First-principles data

zinc silicon nitride [R3m, No. 160] was studied in GGA-PBE, where its calculated energy band gap equals 0.58 eV.

Within GGA-PBEsol, lithium chromium titanate [Imma, No. 74] (+1.6% biaxial strain in the (010) plane) is found to have a largest on-site spin moment of 2.604 μB, a strain energy per atom of 3.558 meV atom⁻¹ and an average in-plane stress (σxx + σyy)/2 (tensile > 0) of 3.918 GPa.

Co6PtNi [P4/mmm, No. 123] was studied in LDA, where its net magnetization equals 1.34 μ_B/atom.

Within PET-OMAD-S (machine-learned potential), indium(I) bromide [Cmcm, No. 63] is found to have a volume of 30.4 Å3/atom. When it is measured, the volume is 32.67 Å³/atom (diffraction).

Within GGA-PBE, MgFe2O4 [Cmcm] is found to have a net magnetization of 0.00 μ_B/atom. In experiments on MgFe2O4 (spinel, Fd-3m), the saturation moment per atom is 0.157 μB (extrapolated to 0 K).

Within GGA-PBE, ZrTiSi2 [P21/m, No. 11] (-0.5% biaxial strain in the (010) plane) is found to have a lattice parameter a of 5.157 angstrom, a lattice parameter b of 3.737 angstrom, a lattice constant c of 6.777 angstrom, a ρ of 4.966 g/cm3, a mean NN distance of 2.547 angstrom and a shortest Si–neighbor distance in the first coordination shell of 2.427 angstrom.

Within AM05, CrNbN2 [Fd-3m] is found to have a net magnetization of 0.53 μ_B/atom.

Within GGA-PBEsol, PbGe5 [P21, No. 4] (+1% biaxial strain in the (001) plane) is found to have a longest Pb bond length in the first coordination shell of 2.850 angstrom and a strain perpendicular to the (001) plane of -0.943 %.

PdTeSe [P3m1, No. 156] (+3% biaxial strain in the (0001) plane) was studied in GGA-PBE, where its density of states within about 0.2 eV of the Fermi energy equals 0.451 states/eV per atom.

cadmium chloride [R-3m, No. 166] (+1.5% biaxial strain in the (0001) plane, other dimensions held) was studied in rev-vdW-DF2, where its strain energy per atom equals 1.599 meV atom⁻¹ and its average in-plane stress (σxx + σyy)/2 (tensile > 0) equals 1.092 GPa.

Li2PdH2 [I4/mmm, No. 139] was studied in vdW-DF-C09, where its formation energy per atom equals -0.48 eV per atom.

Within GGA-PBEsol, MgZn2O3 [Cmc21, No. 36] (-2% uniaxial strain along [010]) is found to have a strain energy per atom of 1.755 meV atom⁻¹ and a tension-positive uniaxial stress of -2.220 GPa.

Within HSE, ReTe2 [Pa-3] is found to have a net magnetization of 0.34 μ_B/atom.

Within GGA-PBE, MgLiN [F-43m] is found to have a formation energy per atom of -0.65 eV per atom.

Within GGA-PBE, GaAl4P3As2 [Imm2, No. 44] (+1% biaxial strain in the (001) plane) is found to have a volume of 22.1 Å3/atom.

Within MACE-MPA-0 (machine-learned potential), InGaAlAs3 [P3m1] (on the lattice of InGaAlSb3) is found to have a C44 of 20.31 GPa, a Poisson's ratio νH in the Hill approximation of 0.086, a longitudinal wave velocity of the polycrystalline aggregate of 3.587 km/s, a polycrystalline transverse sound velocity of 2.414 km/s and a Debye temperature from elastic constants of 247.6 K.

Ba2SrSi6 [P-3m1, No. 164] (+1.5% biaxial strain in the (10-10) plane) was studied in GGA-PBEsol, where its lattice constant c equals 15.67 angstrom, its ρ equals 3.998 g/cm3, its mean NN distance equals 2.691 angstrom, its shortest Sr–neighbor distance in the first coordination shell equals 3.163 angstrom, its longest Sr bond length in the first coordination shell equals 3.173 angstrom and its strain perpendicular to the (10-10) plane equals -0.992 %.

Within PET-MAD-S 1.6+D3(BJ) (machine-learned potential), Cs2PdI6 [Fm-3m] is found to have a volume of 39.6 Å3/atom.

FeCoPtNi [Pm] was studied in EAM (force field), where its volume equals 11.8 Å3/atom.

GaAl5N6 [P31m, No. 157] (-1% biaxial strain in the (11-20) plane) was studied in SevenNet-l3i5 (machine-learned potential), where its strain energy per atom equals 2.578 meV atom⁻¹ and its average in-plane stress (σxx + σyy)/2 (tensile > 0) equals -3.852 GPa.

Within PET-MAD-S 1.6 (machine-learned potential), Au4AsF [P-43m, No. 215] is found to have a formation energy per atom of 0.01 eV per atom.

BeAl [R-3m, No. 166] was studied in MACE-MPA-0 (machine-learned potential), where its volume equals 12.7 Å3/atom.

K3Sb2Cl9 [P321, No. 150] (+1.5% biaxial strain in the (0001) plane) was studied in HSE06@PBE, where its calculated minimum direct band gap equals 3.448 eV.

Ti2Mo2CN [I-4m2] (at 12 GPa) was studied in r²SCAN, where its volume equals 11.9 Å3/atom.